Task: estimate the r2SCAN meta-GGA result for a chlorine substitutional on nitrogen (Cl_N) in MoW2N3 (space group R32) (on 1 of 12 sublattice sites).
Answer: DOS within ~0.4 eV of E_F 0.446 states/eV per atom

Q: What does MACE-MPA-0+D3(BJ) (machine-learned potential) give for a neutral aluminum-on-sulfur antisite defect (Al_S) in Al2SeS (space group P-6m2) (32-atom supercell, referenced to the pure elements)?
A: The defect formation energy is 3.81 eV.

Q: What does vdW-DF2 give for a 2D slab of Cr2IBr5 (remark: doubtful)?
A: The valence band maximum below the vacuum level is 6.21 eV.

Task: estimate the DFT (PBE) result for a lead substitutional on gallium (Pb_Ga) in LiPdGa2 (space group Fm-3m) (on 1 of 16 sublattice sites).
Answer: DOS within ~0.4 eV of E_F 0.272 states/eV per atom

Task: estimate the DFT (PBEsol) result for a phosphorus substitutional on sulfur (P_S) (5-fold site) in Ba2CuHgS4 (space group P4/mmm) (on 1 of 16 sublattice sites) (remark: doubtful).
Answer: DOS within ~0.4 eV of E_F 0.204 states/eV per atom

Q: What does PBEsol+D3 give for a neutral sulfur vacancy (V_S) (site 2 of 5) in CdZn4S5 (space group Cm) (30-site supercell)?
A: The calculated widest gap in the density of states around E_F is 1.725 eV and the calculated HOMO-LUMO gap is 1.725 eV.
Measurements on CdZn4S5 (alloy, F-43m) find a band gap of 3.25 eV (film, 190 nm, optical absorption).

Task: estimate the HSE06@PBE result for the monoclinic MgWO4 (001) surface (t_film = 10.0 Å).
Answer: valence band maximum below the vacuum level 8.93 eV

Q: What does r2SCAN meta-GGA give for the CsFe2As2 (101) surface (space group I4/mmm) (t_film = 10.8 Å)?
A: The net spin moment is 0.72 μB/atom.

Q: What does DFT (PBEsol) give for the Hf3P2 (010) surface (space group Pnma) (t_film = 7.1 Å)?
A: The ⟨d_NN⟩ is 2.575 angstrom, the z_max − z_min of the slab's atomic positions is 5.375 angstrom and the min. internuclear distance is 2.535 angstrom.

Task: estimate the RPBE result for the (111) surface of Cu3Pt (space group Pm-3m) (6.5 Å film).
Answer: workfunction 4.91 eV

Q: What does AM05 give for the Al5P2As3 (11-20) surface (space group R3m) (t_film = 6.0 Å)?
A: The calculated smallest valence-to-conduction band gap at the same k-point is 0.286 eV.

Q: What does DFT (PBEsol) give for a neutral Cl vacancy in LiCl (space group Immm) (under +1.6% of biaxial strain in the (110) plane, 32-atom cell)?
A: The average outward relaxation of the first-neighbor shell around the defect is -0.019 angstrom and the largest host-atom relaxation distance is 0.024 angstrom.